DFT results

PbTe3 [P4/mmm] (on the lattice of SnTe3) was studied in r2SCAN (remark: doubtful: the k-mesh, or the interpolation on it, may be too coarse), where its density of states within about 0.2 eV of the Fermi level equals 0.398 states/eV per atom and its mean Fermi velocity equals 11.34 10⁵ m/s.

Within HSE06, trigonal RbIrTe$_{2}$ [P-3m1] is found to have a calculated band gap of 1.56 eV.

Within rVV10, monoclinic Cr$_{2}$Se$_{3}$S [Cm] (remark: doubtful) is found to have an electron effective mass of 1.68 m_e.

monoclinic In$_{3}$AlSb$_{2}$As$_{2}$ [C2] (at a pressure of 1 GPa) was studied in HSE06, where its lowest optical phonon at the zone centre (negative if imaginary) equals 51.81 cm⁻¹.

Within PBEsol, orthorhombic Ba$_{4}$SrAu$_{2}$S$_{4}$O$_{4}$ [Immm] (remark: doubtful) is found to have a mean electronic relative permittivity of 5.686 and a long-wavelength refractive index (mean over directions) of 2.384.

Al2PAs [P3m1] was studied in r2SCANh, where its calculated band gap equals 2.57 eV.

Within r2SCAN, rhombohedral Cd$_{4}$MgS$_{5}$ [R3m] is found to have a lowest optical phonon at the zone centre (negative if imaginary) of 29.99 cm⁻¹, a mean lattice thermal conductivity at 300 K of 9.741 W/(m K), a lattice thermal conductivity across the c axis at 300 K of 10.94 W/(m K), a lattice thermal conductivity along the c axis at 300 K of 7.351 W/(m K) and a mean lattice thermal conductivity at 300 K with a single isotope of each element of 10.09 W/(m K).

trigonal NaCu$_{3}$SSe [P3m1] was studied in PET-OMAD-S (machine-learned potential), where its shear modulus (Hill average) equals 10.67 GPa, its Young's modulus (Hill average) equals 27.20 GPa, its elastic constant C11 equals 48.20 GPa, its elastic constant C12 equals 22.97 GPa, its elastic constant C13 equals 13.66 GPa and its elastic constant C33 equals 16.79 GPa.

Within SCAN, Hf2MoIn [P4/mmm] (at 2 GPa) is found to have a density of states within about 0.2 eV of the Fermi level of 0.496 states/eV per atom and a mean Fermi velocity of 4.538 10⁵ m/s.

Within r2SCAN, CsRbH4N2 [Pm] (remark: without LO-TO splitting) is found to have a highest zone-center phonon of 3442 cm-1.

Within PBEsol+D3(BJ), chalcopyrite AgGaTe$_{2}$ is found to have a volume of 29.1 Å³/atom. Measurements on it find a volume of 29.51 Å³/atom (diffraction).

tetragonal In$_{4}$AlPBi$_{4}$ [I-4m2] was studied in PET-OMAD-S (machine-learned potential), where its shear modulus (Hill average) equals 16.70 GPa, its Young's modulus (Hill average) equals 44.04 GPa, its elastic constant C11 equals 64.93 GPa, its elastic constant C12 equals 22.38 GPa, its elastic constant C13 equals 33.64 GPa and its elastic constant C33 equals 54.56 GPa.